Computed values

- tetragonal CaFeO2 (P-4m2, No. 115): r2SCAN+U+rVV10 maximum local magnetic moment 3.34 μB, μ_0M 0.00 T, energy by which FM order is favored over the best competing order -122.2 meV per magnetic atom
- trigonal Cs2LiScBr6 (P-3m1, No. 164): r2SCAN+rVV10 volume per atom 31.7 A^3/atom
- monoclinic Rb2SrHfO4 (P2/c, No. 13), compare: mixture: GGA-PBEsol GGA-PBEsol atomic volume 16.77 A^3/atom, formation energy calculated with the PBEsol functional -2.575 eV per atom
- hexagonal MnOs3 (P6_3/mmc, No. 194): r2SCAN meta-GGA formation enthalpy -0.03 eV per atom
- orthorhombic ZnHfNb2N4 (Pnnm, No. 58): r2SCAN meta-GGA magnetization M 0.00 Bohr magnetons per atom
- calcite LuBO3 (R-3c): r2SCAN+rVV10 lowest zone-centre optical mode frequency 101 cm^-1, highest Γ-point phonon frequency including LO–TO splitting 1380 cm^-1
- orthorhombic ScOCl (Pmmn, No. 59): diffusion Monte Carlo on cohesion (with LDA's fixed nodes) diffusion Monte Carlo cohesive energy 6.02 eV per atom
- ThGe2O6 (P-31m): r2SCAN meta-GGA magnetization M 0.00 Bohr magnetons per atom
- monoclinic GaOSe (P2_1, No. 4): r2SCAN+rVV10 magnetization M 0.00 Bohr magnetons per atom
- orthorhombic URhGe2 (Immm, No. 71): r2SCAN meta-GGA maximum local magnetic moment 2.47 μB, μ_0M 0.00 T, abs(P(E_F)) 0.0 %, energy by which FM order is favored over the best competing order -24 meV per magnetic atom; vs observed: saturation moment per atom = 0.192 μB (single crystal, 2 K, SQUID magnetometry)
- orthorhombic K2NaGaP2 (Ibam, No. 72): r2SCAN+rVV10 volume per atom 24.9 A^3/atom; vs observed: volume = 25.56 Å³/atom (diffraction)
- rhombohedral KV(SO4)2 (R-3, No. 148): r2SCAN+U shear modulus 26 GPa, Young's modulus (Y) 59 GPa
- rhombohedral HfNi3Au2 (R3m, No. 160): r2SCAN meta-GGA shear modulus 79 GPa, Young's modulus (Y) 208 GPa
- K2HgSe4 (I-42d): HSE06 hybrid DFT calculated bandgap 2.29 eV
- triclinic TlAgF6 (P-1, No. 2): r2SCAN meta-GGA mass density 6.51 g/cc, signed distance to the hull of all other phases (positive above) 36 meV/atom, cohesive energy E_c 2.83 eV per atom
- BeHF (C2/m): HSE06 hybrid DFT calculated direct gap E_g^dir 6.85 eV